Compound & Space group & System & Theory & Remark & Result & measured \\
\hline
rhombohedral Si₂CGe & #160 & Si_Ge (q = 0) (site 1 of 2), supercell of 32 atoms & GGA-PBEsol & - & electronic DOS in a window of about ±0.4 eV centered on the Fermi energy 0.205 states/eV per atom & - \\
monoclinic TaBiSe₄ & #10 & atomically thin sheet, 2-layer & PBE+D3(BJ) & doubtful & vacuum work function 5.35 eV & - \\
Ga4Sb3P & P-43m & - & GGA-PBE & - & highest zone-center phonon frequency of the computed cell 289.4 cm⁻¹ & - \\
tetragonal MnVP & #129 & (100)-oriented surface, 3.5-Å-thick slab & GGA-PBE & - & electronic DOS in a window of about ±0.2 eV centered on the Fermi energy 1.136 states/eV per atom; spin polarisation in the vicinity of the Fermi level -14.69 %; max. atomic spin moment ms 3.184 μ_B & - \\
hexagonal CuNb & #194 & (101̄0)-oriented surface, 10.3-Å-thick slab & GGA-PBEsol & - & surface formation energy 1.32 J/m² & - \\
tetragonal carborundum & #139 & biaxially strained by +2% in the (001) plane & GGA-PBEsol & - & unit-cell parameter a 2.912 Å; unit-cell parameter c 3.988 Å & - \\
rhombohedral Zn₄Hg₃MgS₈ & #160 & - & GGA-PBEsol & - & electron effective mass m* 0.10 m₀ & - \\
Ti2CoNiSi8 & Cmmm & Zr substituting for Ti, 1 in 4 & GGA-PBE & - & ΔE_sub -0.06 eV & - \\
AlB2-type MnB2 & P6/mmm & neutral H interstitial, 24-atom cell & GGA-PBEsol & - & electronic DOS in a window of about ±0.4 eV centered on the Fermi energy 0.349 states/eV per atom; spin polarisation in the vicinity of the Fermi level 5.74 %; total magnetic moment per cell 0.154 μ_B; max. atomic spin moment ms 2.157 μ_B & - \\
cubic zinc telluride & #216 & (110)-oriented surface, 17.2-Å-thick slab & GGA-PBE & - & calculated smallest valence-to-conduction band gap at the same k-point 1.642 eV & bulk ZnTe (F-43m): band gap 2.28 eV (298 K) \\
rhombohedral ZnCu₃ & #166 & (112̄0)-oriented surface, 6.4-Å-thick slab & DFT-LDA & - & mean distance to the closest neighbouring atom 2.430 Å; z_max − z_min of the slab's atomic positions 5.337 Å; closest atom–atom distance 2.374 Å & - \\
orthorhombic zirconium diphosphide & #62 & (010)-oriented surface, 3.5-Å-thick slab & r2SCAN+rVV10 & - & electronic DOS in a window of about ±0.2 eV centered on the Fermi energy 0.331 states/eV per atom & - \\
monoclinic BAlAsSb & #8 & - & GGA-PBEsol & - & E_f 0.20 eV atom⁻¹ & - \\
elemental phosphorus & - & Zn_P in a sheet, 1 out of 32 & MACE-MPA-0 (machine-learned potential) & - & ΔE_sub 0.17 eV & - \\
monoclinic CoRuSi₂ & #4 & (100)-oriented surface, 9.1-Å-thick slab & GGA-PBEsol & - & vacuum work function 4.48 eV & - \\
orthorhombic SiGe & #51 & (001)-oriented surface, hydrogen-terminated film, 22.0 Å thick & DFT-LDA & - & electron affinity 4.05 eV & - \\
rhombohedral NiCoPt₂Lu₄Sb₄ & #160 & - & MACE-MPA-0 (machine-learned potential) & - & E_f -0.98 eV atom⁻¹ & - \\
monoclinic SnZrS₄ & #12 & atomically thin sheet, 3-layer & PBE+D3(BJ) & - & calculated smallest valence-to-conduction band gap at the same k-point 0.770 eV & - \\
cubic molybdenum(IV) oxide & #227 & (001)-oriented surface, 8.1-Å-thick slab & BLYP & doubtful & vacuum work function 4.14 eV & MoO2 (monoclinic distorted rutile, P21/c): work function 5.15 eV (VLEED) \\
PdSeS & Pca21 & - & GGA-PBEsol & - & unit-cell parameter a 5.719 Å; lattice parameter b 5.633 Å; unit-cell parameter c 7.337 Å; ρ 6.111 g cm⁻³; mean distance to the closest neighbouring atom 2.277 Å; average distance between Se and its 3 nearest neighbours 2.379 Å & - \\
monoclinic SnGeSiN₄ & #11 & - & GLLB-SC & - & harmonic average of the effective mass of holes over crystal directions 1.891 m₀ & - \\
monoclinic ReMo₃S₈ & #8 & atomically thin sheet, 2-layer & PBE+D3(BJ) & - & electronic DOS in a window of about ±0.2 eV centered on the Fermi energy 0.369 states/eV per atom & - \\
orthorhombic AlGa₂NP₂ & #44 & - & GGA-PBEsol & - & unit-cell parameter a 3.616 Å; lattice parameter b 3.666 Å; unit-cell parameter c 15.02 Å & - \\
CSi2 & C2/m & (010) surface, 9.7 Å film & PET-OMAD-S (machine-learned potential) & - & surface formation energy 1.43 J/m² & - \\